DFT results

When PtTi₃ (space group Pm-3n) (+1.5% uniaxial deformation along [111]) is calculated with r2SCAN, the computed band gap is 0.00 eV. Experiment gives unstrained PtTi3 (A15, Pm-3n) a band gap of 0 eV (a metal, no gap).

We ran SCAN on MoCrMg₂O₈ (space group Amm2) and found that its computed band gap is 2.84 eV.

When TiSiO₄ (space group Cmmm) (-1% biaxial strain parallel to (001)) is calculated with PBE, the computed band gap is 1.10 eV.

We ran PBEsol on ordered In₀.₅Ga₀.₂₅Al₀.₂₅N (space group P3m1) (-0.5% biaxial strain parallel to (0001)) and found that its computed band gap is 0.44 eV.

We ran LAK on NiPd₂Si₆ (space group P-3m1) (fixed Co₂NiSi₆ cell) and found that its computed band gap is 0.00 eV.

When ordered In₀.₃₇₅Al₀.₆₂₅Sb (space group Cm) is calculated with B3LYP+D3(BJ), the computed band gap is 1.75 eV.

We ran PBE on TiTa₂CN₂ (space group Cm) and found that its computed band gap is 0.00 eV.

We ran r2SCAN on AlGa₂N₃ (space group P6₃mc) and found that its computed band gap is 3.00 eV. In the lab, AlGa2N3 (alloy, P63mc) shows a band gap of 4.09 eV (film, photoluminescence peak).

We ran PBE+D3(BJ) on ordered GaTe₀.₂₅Se₀.₂₅S₀.₅ (space group P3m1) and found that its computed band gap is 0.36 eV.

When MoTi₃Si₃Ge (space group Pm) is calculated with LDA, the computed band gap is 0.00 eV.

When o-HfO₂ (space group Pca2₁) is calculated with GLLB-SC, the computed band gap is 7.51 eV. As measured, HfO2 (phase not stated) has a band gap of 6.0 eV (gate dielectric).

We ran HSE06 on CuInS (space group Pma2) and found that its computed band gap is 0.00 eV.

We ran LDA on ZrSi₅N₈ (space group I-4) (fixed GeSi₅N₈ cell) and found that its computed band gap is 3.41 eV.

We ran PBEsol on WSnO₅ (space group I4mm) and found that its computed band gap is 1.95 eV.

When Ta2TiC3 (space group Immm) (-1% biaxial strain in the (010) plane) is calculated with PBE, the computed band gap is 0.00 eV.

When ordered In₀.₅Al₀.₅P₀.₅As₀.₅ (space group Pmm2) (fixed InAlPSb cell) is calculated with PBE0, the computed band gap is 1.45 eV.